Lu2O2Te (space group Amm2) | r2SCAN | mean atomic volume 19.2 A^3/atom
orthorhombic AuNNb₂ (space group Cmcm) | PBEsol | mean atomic volume 14.0 A^3/atom
monoclinic PbSe₅Sn₂W (space group Pc) | HSE06+D3 | mean atomic volume 23.9 A^3/atom
orthorhombic AsNi₃Sn (space group Pnma) | r2SCAN | mean atomic volume 14.0 A^3/atom
triclinic O₇P₂V (space group P-1) | r²SCAN+U | mean atomic volume 12.6 A^3/atom; vs measured: volume = 13.61 Å³/atom (293 K, diffraction)
Ce3O (space group P6322) | r2SCAN | mean atomic volume 25.0 A^3/atom
orthorhombic AlCuS₄Zn₂ (space group Pmn2₁) | HSE06 | mean atomic volume 19.4 A^3/atom
triclinic MgNb₆O₂₄Sc₅ (space group P-1) | r2SCAN | mean atomic volume 11.7 A^3/atom